{"compound": "Zr4Mn3Fe2Ni2Ru", "space_group": "Amm2", "method": "r²SCAN", "site magnetic moment (max.) [μ_B]": 3.21, "Js [T]": 0.79, "abs(P(EF)) [%]": 29, "magnetic energy difference ΔE = E_other − EFM (lowest-energy other order) [meV per magnetic atom]": 12}
{"compound": "Sc3CoGa2", "space_group": "P4/mmm", "method": "r²SCAN", "site magnetic moment (max.) [μ_B]": 1.50, "Js [T]": 0.00, "abs(P(EF)) [%]": 0.00, "magnetic energy difference ΔE = E_other − EFM (lowest-energy other order) [meV per magnetic atom]": -9}
{"compound": "K2LiGdH6", "space_group": "Fm-3m", "method": "r²SCAN", "site magnetic moment (max.) [μ_B]": 6.83, "Js [T]": 0.00, "magnetic energy difference ΔE = E_other − EFM (lowest-energy other order) [meV per magnetic atom]": -0.7}
{"compound": "YPuN2", "space_group": "R-3m", "method": "r²SCAN", "remark": "the magnetic order is undecided", "site magnetic moment (max.) [μ_B]": 4.22, "Js [T]": 0.03, "abs(P(EF)) [%]": 38}
{"compound": "Ba3Nb32VO56", "space_group": "P1", "method": "r²SCAN", "remark": "the magnetic order is undecided", "site magnetic moment (max.) [μ_B]": 1.83, "Js [T]": 0.03}
{"compound": "Cu3NbO6", "space_group": "Ia-3", "method": "r²SCAN", "site magnetic moment (max.) [μ_B]": 0.63}
{"compound": "FeSb2O4", "space_group": "P42/mbc", "method": "r2SCAN+U", "site magnetic moment (max.) [μ_B]": 3.47, "Js [T]": 0.00, "magnetic energy difference ΔE = E_other − EFM (lowest-energy other order) [meV per magnetic atom]": -16, "observed": "ordered moment = 3.8 μB (for Fe, roughly, at 4.2 K, by neutron diffraction, on a powder)"}
{"compound": "Ti13S14", "space_group": "Pm", "method": "r²SCAN", "remark": "the magnetic order is undecided", "site magnetic moment (max.) [μ_B]": 0.25, "Js [T]": 0.00, "abs(P(EF)) [%]": 0.00, "magnetic energy difference ΔE = E_other − EFM (lowest-energy other order) [meV per magnetic atom]": -4}
{"compound": "Y11ThTa3TcO28", "space_group": "P1", "method": "r²SCAN", "site magnetic moment (max.) [μ_B]": 1.72, "Js [T]": 0.00, "magnetic energy difference ΔE = E_other − EFM (lowest-energy other order) [meV per magnetic atom]": -2}
{"compound": "Fe4GeTe", "space_group": "P-62m", "method": "r²SCAN", "site magnetic moment (max.) [μ_B]": 2.69, "Js [T]": 1.17, "abs(P(EF)) [%]": 38, "magnetic energy difference ΔE = E_other − EFM (lowest-energy other order) [meV per magnetic atom]": 17}
{"compound": "Y23Fe8SbO48", "space_group": "P1", "method": "r2SCAN+U", "remark": "the magnetic order is undecided", "site magnetic moment (max.) [μ_B]": 3.74, "Js [T]": 0.44, "magnetic energy difference ΔE = E_other − EFM (lowest-energy other order) [meV per magnetic atom]": 0.0}
{"compound": "Zr8V7Ge8", "space_group": "P-4m2", "method": "r²SCAN", "remark": "the magnetic order is undecided", "site magnetic moment (max.) [μ_B]": 1.25, "Js [T]": 0.00, "abs(P(EF)) [%]": 0.00}